DFT results

| Formula | Space group | Case | Method | Remark | Result | measured |
|---|---|---|---|---|---|---|
| cristobalite-type PON | I2_12_12_1, No. 24 | - | HSE | - | calculated band gap 6.69 eV | - |
| CdBa2Te2Cl2 | P-4m2, No. 115 | - | HSE | - | calculated least direct gap 2.21 eV | - |
| Zn2AgSr2P3 | P6_3mc, No. 186 | - | r²SCAN | - | formation energy -0.72 eV per atom | - |
| Zn5PtPd3Rh | R3m, No. 160 | - | r²SCAN | - | bulk modulus 176 GPa | - |
| ZrLiNF2 | R3m, No. 160 | - | rev-vdW-DF2 | - | density 3.69 g/cm³; energy above competing phases 279 meV/atom | - |
| Bi2Sr2Ba2O9 | P-3m1, No. 164 | - | r2SCANh | - | calculated least direct gap 1.74 eV; calculated band gap with spin-orbit coupling 1.61 eV; density 6.89 g/cm³; energy above competing phases 48 meV/atom | - |
| RhSbP | P2_1/c, No. 14 | - | HSE | - | calculated band gap 0.73 eV | - |
| LiPO3 | Cc, No. 9 | - | r²SCAN | - | electronic permittivity by r2SCAN 2.10 | - |
| LaN | Pnma, No. 62 | - | r²SCAN | - | electronic permittivity by r2SCAN 11.12 | - |
| CuSbS2 | Pnma, No. 62 | - | DD-RSH-CAM with spin-orbit coupling | - | calculated band gap 1.82 eV | optical gap 1.5 eV (surface oxidised to antimony oxide, optical measurements) |
| hexagonal WC | - | spin-unpolarized | r²SCAN | - | density 15.61 g/cm³; cohesive energy 7.97 eV/atom; states at Fermi level 0.136 per eV per atom | WC (P-6m2): density 15.7 g/cm³ (pore-free), cohesive energy 376 kcal/mol, or 8.15 eV per atom |
| MoFeSr2O6 | P2_1/c, No. 14 | - | r2SCAN+U | - | volume 12.3 Å³ per atom | MoFeSr2O6 (I4/mmm): volume 12.28 Å³/atom (diffraction) |
| CuNaTe | P-43m, No. 215 | - | HSE | - | calculated least direct gap 1.79 eV | - |
| RuTaB | Pmma, No. 51 | - | r²SCAN | - | centre of the filled Ru d states -3.76 eV | - |
| cubic vacancy-ordered double perovskite SnRb2I6 | - | - | r2SCAN+rVV10 | - | volume 42.3 Å³ per atom | volume 43.36 Å³/atom (diffraction) |
| LiCuMnSe2 | P21/m | - | a test of r2SCAN's magnetic order (no splitting calculated) | - | mean altermagnetic splitting in HSE06 0.000 eV | - |
| Cd2Sr | P6/mmm, No. 191 | - | r²SCAN | - | density 5.84 g/cm³; energy above competing phases 19 meV/atom; cohesive energy 1.67 eV/atom; states at Fermi level 0.70 per eV per atom | - |
| GaNi5Ca2 | P-3m1, No. 164 | - | r2SCAN+rVV10 | the magnetic order is undecided | largest atomic moment 0.53 μB; magnetisation 0.10 T; size of the spin polarisation at Fermi level 16 %; lead of parallel spins over the best other order 0.0 meV per magnetic atom | - |
| GeTe | R-3m | - | HSEsol | - | calculated band gap 0.11 eV | GeTe (amorphous): optical gap 0.7 eV (298 K, Tauc extrapolation, optical absorption) |
| pyrochlore Mn2Lu2O7 | - | - | r2SCAN+U | - | formation energy -2.89 eV per atom | - |
| Zr2Ca2SrO7 | Cmc2_1, No. 36 | - | r²SCAN | - | density 4.60 g/cm³; energy above competing phases 26 meV/atom; cohesive energy 6.61 eV/atom | - |
| MnMg2LiO4 | Cmce, No. 64 | - | GGA-PBE | - | magnetic moment 0.00 μB per atom | - |
| Os2ReNb | P4/mmm, No. 123 | - | r²SCAN | - | formation energy -0.04 eV per atom | - |
| ordered Rb0.5Li0.5Br | I-42d, No. 122 | - | r²SCAN | - | density 3.29 g/cm³; energy above competing phases 37 meV/atom; cohesive energy 3.08 eV/atom | - |